- SnGe₃ (P6̄m2, no. 187): r2SCAN+rVV10 heat of formation 0.05 eV per atom
- Pb₂TiSnO₆ (Pmm2, no. 25): DFT (PBE) heat of formation -1.82 eV per atom
- RuNiAl₂ (P4/mmm, no. 123): r2SCAN meta-GGA (remark: doubtful: it includes the strain energy of another functional's geometry) heat of formation -0.75 eV per atom
- Rh₁₁PdNi₂B₆ (Cm, no. 8): DFT (PBE) heat of formation -0.24 eV per atom
- Cr3Si-type Nb₃Al: DFT (PBE) (remark: doubtful: it includes the strain energy of another functional's geometry) heat of formation -0.17 eV per atom [observed: formation enthalpy = -77 kJ/mol (powder, 298 K, Knudsen effusion vapour pressure)]
- Ca₂HgH₆ (I4/mmm, no. 139): PET-OMAD-S (machine-learned potential) heat of formation -0.26 eV per atom
- Ta₃Zr₃Sb₂ (Pmm2, no. 25): WC (remark: doubtful: it includes the strain energy of another functional's geometry) heat of formation -0.21 eV per atom
- TiMoN₂ (P6̄m2, no. 187): DFT (PBEsol) heat of formation -1.12 eV per atom
- CuAlO₂ (R3̄m, no. 166): revPBE (remark: doubtful: it includes the strain energy of another functional's geometry) heat of formation -1.71 eV per atom
- Sc₂Te₃ (R3̄m, no. 166): PBE+D3(BJ) heat of formation -1.18 eV per atom
- BaCaHf2O6 (Pmm2): MACE-MPA-0 (machine-learned potential) heat of formation -3.48 eV per atom
- hP12-WB₂: DFT (PBEsol) heat of formation -0.38 eV per atom